rock-salt lanthanum monotelluride (Fm-3m) / r²SCAN / elastic constant C12: 14.8 GPa / elastic constant C13: 14.8 GPa
hcp ruthenium / r²SCAN / elastic constant C12: 201 GPa / elastic constant C33: 693 GPa [experiment: C12 = 187.2 GPa, C33 = 624.2 GPa (hcp, single crystal, 298 K, adiabatic)]